DFT results

formula; symmetry; theory; remark; result; observed
Ti2MoNi; Fm-3m, no. 225; r2SCAN meta-GGA; -; "elastic constant C44 71.80 GPa; Poisson's ratio (Hill average) 0.299; longitudinal speed of sound in a polycrystal 6.320 km/s; transverse speed of sound in a polycrystal 3.383 km/s; elastic Debye temperature 462.0 K"; -
Sn2Si3Ge5; R3m, no. 160; PET-OMAD-S (machine-learned potential); -; "elastic constant C44 26.06 GPa; Poisson's ratio (Hill average) 0.288; Vickers hardness (empirical estimate) 4.598 GPa; longitudinal speed of sound in a polycrystal 4.646 km/s; transverse speed of sound in a polycrystal 2.534 km/s; elastic Debye temperature 291.8 K"; -
CaYSbS; R3m, no. 160; PET-OMAD-S (machine-learned potential); -; "elastic constant C44 47.33 GPa; Poisson's ratio (Hill average) 0.245; longitudinal speed of sound in a polycrystal 4.735 km/s; transverse speed of sound in a polycrystal 2.752 km/s; elastic Debye temperature 308.4 K"; -
CaLaNi2As2; P-3m1, no. 164; SevenNet-0 (machine-learned potential); -; "elastic constant C44 24.57 GPa; Poisson's ratio (Hill average) 0.350; longitudinal speed of sound in a polycrystal 4.231 km/s; transverse speed of sound in a polycrystal 2.032 km/s; elastic Debye temperature 250.0 K"; -
Al4NAs2P; R3m, no. 160; DFT (PBEsol); -; "elastic constant C44 35.44 GPa; Poisson's ratio (Hill average) 0.338; Vickers hardness (empirical estimate) 4.783 GPa; longitudinal speed of sound in a polycrystal 6.235 km/s; transverse speed of sound in a polycrystal 3.084 km/s; elastic Debye temperature 387.1 K"; -
MgCdGe2P4; I-4, no. 82; PET-OMat-S (machine-learned potential); -; "elastic constant C44 45.86 GPa; Poisson's ratio (Hill average) 0.271; longitudinal speed of sound in a polycrystal 5.435 km/s; transverse speed of sound in a polycrystal 3.049 km/s; elastic Debye temperature 356.2 K"; -
Hf3MnO; Pm-3m, no. 221; AM05; -; "elastic constant C44 79.72 GPa; largest spin moment on one atom 2.858 μB; Poisson's ratio (Hill average) 0.262; longitudinal speed of sound in a polycrystal 4.675 km/s; transverse speed of sound in a polycrystal 2.654 km/s; elastic Debye temperature 348.0 K"; -
SnCSi6; P-42m, no. 111; PET-OMAD-S (machine-learned potential); -; "elastic constant C44 50.90 GPa; Poisson's ratio (Hill average) 0.303; Vickers hardness (empirical estimate) 6.511 GPa; longitudinal speed of sound in a polycrystal 6.741 km/s; transverse speed of sound in a polycrystal 3.586 km/s; elastic Debye temperature 450.8 K"; -
Fe3InAl2; P4/mmm, no. 123; r2SCAN meta-GGA; doubtful; "elastic constant C44 82.91 GPa; Poisson's ratio (Hill average) 0.242; longitudinal speed of sound in a polycrystal 5.866 km/s; transverse speed of sound in a polycrystal 3.420 km/s; elastic Debye temperature 472.0 K"; -
Fe6AlGe; P4/mmm, no. 123; PET-OMat-S (machine-learned potential); -; "elastic constant C44 109.6 GPa; Poisson's ratio (Hill average) 0.312; longitudinal speed of sound in a polycrystal 5.391 km/s; transverse speed of sound in a polycrystal 2.816 km/s; elastic Debye temperature 408.5 K"; -
Fr3TeS; P-6; PET-MAD-S 1.6 (machine-learned potential); -; "elastic constant C44 9.19 GPa; highest zone-centre vibration of the computed cell 422.2 cm⁻¹; Poisson's ratio (Hill average) 0.324; longitudinal speed of sound in a polycrystal 1.873 km/s; transverse speed of sound in a polycrystal 0.957 km/s; elastic Debye temperature 88.72 K"; -
MnCo2; Fd-3m, no. 227; DFT (PBEsol); -; "elastic constant C44 96.09 GPa; largest spin moment on one atom 3.397 μB; Poisson's ratio (Hill average) 0.329; longitudinal speed of sound in a polycrystal 5.824 km/s; transverse speed of sound in a polycrystal 2.940 km/s; elastic Debye temperature 433.2 K"; -
MgAuIn; F-43m, no. 216; HSE06 hybrid DFT; -; "elastic constant C44 21.49 GPa; Poisson's ratio (Hill average) 0.363; longitudinal speed of sound in a polycrystal 3.431 km/s; transverse speed of sound in a polycrystal 1.591 km/s; elastic Debye temperature 188.7 K"; -
Ga3AlAs2Sb2; P3m1, no. 156; DFT-LDA; -; "elastic constant C44 29.91 GPa; Poisson's ratio (Hill average) 0.260; Vickers hardness (empirical estimate) 5.457 GPa; longitudinal speed of sound in a polycrystal 4.618 km/s; transverse speed of sound in a polycrystal 2.630 km/s; elastic Debye temperature 297.6 K"; -
WPt2In; P4/mmm, no. 123; PET-MAD-S 1.6 (machine-learned potential); -; "elastic constant C44 43.93 GPa; Poisson's ratio (Hill average) 0.349; longitudinal speed of sound in a polycrystal 3.881 km/s; transverse speed of sound in a polycrystal 1.867 km/s; elastic Debye temperature 245.4 K"; -
K2GaH5; P4/mmm, no. 123; DFT-LDA; -; "elastic constant C44 19.89 GPa; Poisson's ratio (Hill average) 0.221; longitudinal speed of sound in a polycrystal 4.693 km/s; transverse speed of sound in a polycrystal 2.809 km/s; elastic Debye temperature 386.1 K"; -
ZrTi2AlIn2; I4/mmm; PET-OMat-S (machine-learned potential); -; "elastic constant C44 74.10 GPa; Poisson's ratio (Hill average) 0.272; longitudinal speed of sound in a polycrystal 5.011 km/s; transverse speed of sound in a polycrystal 2.805 km/s; elastic Debye temperature 346.6 K"; -
alpha-copper indium diselenide; -; PET-OMAD-S (machine-learned potential); -; "elastic constant C44 29.99 GPa; highest zone-centre vibration of the computed cell 207.8 cm⁻¹; Poisson's ratio (Hill average) 0.350; longitudinal speed of sound in a polycrystal 3.871 km/s; transverse speed of sound in a polycrystal 1.859 km/s; elastic Debye temperature 215.5 K"; Poisson's ratio 0.35 (polycrystal, 295 K, from pulse-echo speeds of sound), longitudinal speed of sound 3.77 km/s (diamond-like, literature experiment), transverse speed of sound 1.982 km/s (polycrystal, 295 K, ultrasonic pulse-echo), Debye temperature 222 K (limit T to 0 K)
MgY2SiN4; I-42m, no. 121; MACE-MPA-0 (machine-learned potential); -; "elastic constant C44 45.40 GPa; Poisson's ratio (Hill average) 0.356; longitudinal speed of sound in a polycrystal 6.405 km/s; transverse speed of sound in a polycrystal 3.031 km/s; elastic Debye temperature 416.3 K"; -
CaLiYIn; F-43m; HSE06 hybrid DFT; -; "elastic constant C44 39.49 GPa; Poisson's ratio (Hill average) 0.203; longitudinal speed of sound in a polycrystal 4.526 km/s; transverse speed of sound in a polycrystal 2.762 km/s; elastic Debye temperature 302.1 K"; -
CaY2SnO6; R3, no. 146; MACE-MPA-0 (machine-learned potential); -; "elastic constant C44 58.66 GPa; Poisson's ratio (Hill average) 0.303; longitudinal speed of sound in a polycrystal 6.326 km/s; transverse speed of sound in a polycrystal 3.365 km/s; elastic Debye temperature 460.5 K"; -
Zn2SnSiO6; R3, no. 146; SevenNet-l3i5+D3(BJ) (machine-learned potential); -; "elastic constant C44 94.30 GPa; Poisson's ratio (Hill average) 0.297; longitudinal speed of sound in a polycrystal 7.363 km/s; transverse speed of sound in a polycrystal 3.956 km/s; elastic Debye temperature 610.1 K"; -
CsSrP; P4/nmm, no. 129; PET-OMat-S+D3(BJ) (machine-learned potential); -; "elastic constant C44 4.17 GPa; Poisson's ratio (Hill average) 0.317; longitudinal speed of sound in a polycrystal 2.918 km/s; transverse speed of sound in a polycrystal 1.512 km/s; elastic Debye temperature 150.1 K"; -
Ta5NbRh2; P-4m2, no. 115; PET-OMAD-S (machine-learned potential); -; "elastic constant C44 76.15 GPa; Poisson's ratio (Hill average) 0.296; longitudinal speed of sound in a polycrystal 4.724 km/s; transverse speed of sound in a polycrystal 2.542 km/s; elastic Debye temperature 330.5 K"; -